We ran HSE06@PBE on magnesium germanium nitride (MgGeN₂) (R3m) and found that its theoretical smallest direct gap is 1.474 eV. Measurements on MgGeN2 (Pna21) find a band gap of 4.28 eV (film, optical transmittance).
When chalcopyrite copper indium selenide (I4̄2d) is calculated with PBE0, the theoretical smallest direct gap is 1.336 eV. In experiments on it, the band gap is 1.04 eV (298 K).
We ran GW (G₀W₀@PBE) on Hf₂S₃Se (P3m1) and found that its theoretical smallest direct gap is 2.305 eV.
When Si₂GeO₆ (C2) (biaxially strained by -1% in the (001) plane) is calculated with HSE06 hybrid DFT, the theoretical smallest direct gap is 6.673 eV.
We ran r²SCANh on HfZrS₂Se₂ (P3m1) and found that its theoretical smallest direct gap is 2.003 eV.
We ran PBEsol+U on titania (anatase) (at 12 gigapascals) and found that its theoretical smallest direct gap is 2.906 eV. In the lab, TiO2 (anatase, I41/amd) at ambient pressure shows a smallest direct gap of 3.5 eV.
We ran PBE0@PBE on InAl₃P₂As₂ (Pmm2) (biaxially strained by +3% in the (010) plane) and found that its theoretical smallest direct gap is 2.538 eV.
When BST 50/50 (BaSrTi₂O₆) (Amm2) is calculated with HSE06 hybrid DFT, the theoretical smallest direct gap is 3.658 eV. In the lab, BaSrTi2O6 (alloy, Pm-3m) shows a smallest direct gap of 3.96 eV (film, optical transmittance).